Calculated properties

When SiC3 (space group C2) is calculated with r²SCAN, the mean distance from Si to its 4 nearest neighbours is 1.885 Å and the mean distance from C to its 4 nearest neighbours is 1.736 Å. We ran PET-OMAD-S (machine-learned potential) on a neutral Hg vacancy defect (Vac_{Hg}) in ordered Hg0.5Zn0.5S (space group P3m1, #156) (36-atom cell, chemical potentials of the pure elements) and found that its formation energy is 2.3 eV. We ran DFT-LDA on a two-dimensional (2D) nanosheet of boron nitride (space group P-6m2, #187) (layer count 5) and found that its calculated band gap is 4.2 eV. When BN (P-6m2) is measured, the optical gap is 6.15 eV (nanostructure, 1 layer, 4 K, deep-UV reflectance contrast). We ran r²SCAN on the (110) surface of zinc-blende CdSe (space group F-43m) (11.0 Å film) and found that its surface energy is 0.4 J/m². When a neutral native Hf interstitial (Hf_{i}) in HfO7SiY2 (space group Cm, #8) (33-atom cell, chemical potentials of the pure elements) is calculated with GGA-PBEsol, the formation energy is 4.3 eV. We ran r²SCAN on a neutral Zr interstitial in HfZrO4 (space group I41/a) (24-atom cell, from the pure elements) and found that its formation energy is 3.7 eV. We ran GGA-PBE on the (110) facet of clausthalite (lead selenide) (6.6 Å slab) and found that its calculated band gap is 0.0 eV. Measurements on bulk PbSe (Fm-3m) find a band gap of 0.27 eV (approximate). When the (110) chalcopyrite silver gallium sulfide surface (8.0 Å slab) is calculated with PBE0@PBE, the calculated smallest direct gap is 3.693 eV. Experimentally, bulk AgGaS2 (I-42d) has a band gap of 2.75 eV (298 K). When AlCo2Pt (space group I4/mmm, #139) is calculated with PET-OMat-S (machine-learned potential), the elastic constant C44 is 88.84 GPa, the Poisson's ratio (Hill average) is 0.345, the longitudinal speed of sound in a polycrystal is 4.686 km/s, the transverse speed of sound in a polycrystal is 2.277 km/s and the elastic Debye temperature is 325.9 K. We ran HSE06@PBE on ordered Ga0.2Al0.8As (space group Cm, #8) and found that its calculated smallest direct gap is 2.406 eV. We ran PBE+D3(BJ) on Si on the Al site (Si_{Al}) in ordered In0.5Al0.5P (space group P-4m2, #115) (substitution level 1/8) (remark: doubtful: it includes the strain energy of another functional's geometry) and found that its substitution energy is 2.0 eV. We ran GGA-PBEsol on a neutral Pd vacancy defect (Vac_{Pd}) in Ga5Pd (space group I4/mcm, #140) (24-site supercell) (remark: doubtful) and found that its density of states within about 0.4 eV of the Fermi level is 0.311 states/eV per atom. When the (11-20) CoCuNb2Sn2 surface (space group P3m1, #156) (6.5 Å slab) is calculated with r²SCAN, the work function is 4.5 eV. When the (0001) A-type yttrium oxide surface (11.6 Å slab) is calculated with optB88-vdW, the electron affinity is 2.2 eV. In the lab, Y2O3 (Ia-3) shows an electron affinity of 1.84 eV. When the (11-20) CoCu surface (space group P-6m2, #187) (8.6 Å slab) is calculated with GGA-PBE (remark: doubtful), the magnetic moment is 0.8 μB per atom. We ran r²SCAN on MgZn3F8 (space group Immm) and found that its highest zone-centre vibration of the computed cell is 522.4 cm⁻¹ and its energy of mixing from MgF2 and ZnF2 in the P42/mnm structure is 1.358 meV/atom. When Ti on the La site (Ti_{La}) in lanthanum oxyselenide (space group P-3m1, #164) (substitution level 1/12) is calculated with GGA-PBEsol (remark: doubtful), the net spin moment of the cell is 0.555 μB and the largest spin moment on one atom is 0.220 μB. When P on the N site (P_{N}) (site 1 of 2) in CHf4N3 (space group R-3m, #166) (substitution level 1/12) is calculated with DFT-LDA (remark: doubtful: it includes the strain energy of another functional's geometry), the substitution energy is 3.9 eV. When ordered InSe0.5S0.5 (space group Pmn21, #31) is calculated with PBE0@PBE, the calculated band gap is 2.5 eV. When the (11-20) AlO3Y surface (space group P3m1, #156) (9.9 Å slab) is calculated with HSE06@PBE, the calculated smallest direct gap is 5.048 eV. When a neutral native As interstitial (As_{i}) in ordered AlAs0.75P0.25 (space group P-43m, #215) (64-atom cell, chemical potentials of the pure elements) is calculated with PET-OMat-S (machine-learned potential), the formation energy is 3.2 eV. We ran r²SCAN on B substituting for C in CaZnC2O6 (space group R-3) (1 in 8) and found that its lattice constant a is 4.813 Å, its lattice constant c is 16.07 Å, its mean distance from the doped site to its 3 nearest neighbours is 1.361 Å and its change in volume per atom is 0.375 %. When Al4Mg (space group P-1, #2) is calculated with GGA-PBEsol, the volume is 17 Å³ per atom. We ran SCAN on the (110) surface of zinc-blende GaSb (space group F-43m) (8.6 Å film) and found that its electron affinity is 4.1 eV. Measurements on it find an electron affinity of 4.06 eV (single crystal, (110) face, photoelectric threshold minus gap). We ran MACE-MPA-0 (machine-learned potential) on AsBiIn12P6Sb4 (space group Cm, #8) and found that its transverse speed of sound in a polycrystal is 1.826 km/s and its elastic Debye temperature is 194.6 K. We ran GGA-PBE on the (010) surface of KSb (space group P21/c) (17.7 Å film) and found that its work function is 3.2 eV. When the (100) surface of Ag2Se (space group Cmcm) (9.2 Å film) is calculated with HSE06@PBE, the ionization energy is 6.2 eV. When a (0001) film of Cu3Sn (about 8 Å thick) is calculated with HSEsol (remark: doubtful: this k-mesh is coarse for a metal), the work function is 4.7 eV. When a neutral Se vacancy defect (Vac_{Se}) (4-fold site) in Bi2O10Se3 (space group C2/c, #15) (30-atom cell, chemical potentials of the pure elements) is calculated with GGA-PBE, the formation energy is 4.8 eV. We ran HSE03 on the (11-20) surface of C2Si (space group P3m1) (5.9 Å film) and found that its ionization energy is 5.4 eV. We ran DFT-LDA on the (110) CN4Zr5 surface (space group I4/mmm, #139) (6.9 Å slab) and found that its density of states within about 0.2 eV of the Fermi level is 0.265 states/eV per atom. We ran MEAM (force field) on the (100) CoFe2Ni surface (space group I4/mmm, #139) (7.3 Å slab) and found that its surface energy is 2.2 J/m².